Formula, Symmetry, Method, Formation energy [eV/atom], expt.
Sc2OsPt, Fm-3m, DFT-r2SCAN, -0.91, -
MnFeP2, Pmc2_1, DFT-r2SCAN, -0.50, -
MgCd2Se3, Cmc2_1, DFT-r2SCAN, -1.00, -
Ag2ZnSiSe4, Pmn2_1, DFT-HSE06, -0.50, -
Ba2YInSe5, Cmc2_1, r²SCAN+rVV10, -1.94, -
Nd2PdSb4, P-4m2, r²SCAN+rVV10, -0.95, -
Mg7RuBe8Si16P32, P1, HSEsol, -0.39, -
HfTaV4, P4/mmm, DFT-r2SCAN, -0.01, -
AgIn15Se16S8, P1, r²SCAN+rVV10, -0.54, -
Magnéli phase V6O11, -, DFT-r2SCAN, -2.66, "formation enthalpy = -4099 kJ/mol (powder, 298.15 K, combustion calorimetry)"
Rh2As, Pnma, DFT-r2SCAN, -0.42, -
InHf6N3, P2_1/m, DFT-PBEsol, -1.19, -
ordered MgTe0.25Se0.75, R3m, DFT-HSE06, -1.30, -
Ba4AsBr5, Immm, r²SCAN+rVV10, -2.24, -
Sb5Se5S2, C2/m, DFT-r2SCAN, -0.20, -
CeAsO3, P2_1/c, r²SCAN+rVV10, -2.66, -
Gd2(CN2)NI, Cmmm, DFT-r2SCAN, -1.32, -
NbSiO4, I4_1/amd, DFT-r2SCAN, -2.81, -
BaCuInS3, Cmcm, DFT-r2SCAN, -1.21, -
Y2Sc3Pd4Si6, Immm, DFT-r2SCAN, -0.96, -
SrCa2F6, I4/mmm, DFT-r2SCAN, -4.23, -
LaYO2(O2), Cm, DFT-r2SCAN, -3.16, -
Zn3NiSn4P16O48, P1, DFT-r2SCAN, -2.12, -
Na3ZrTaSi3O12, Cc, DFT-r2SCAN, -2.96, -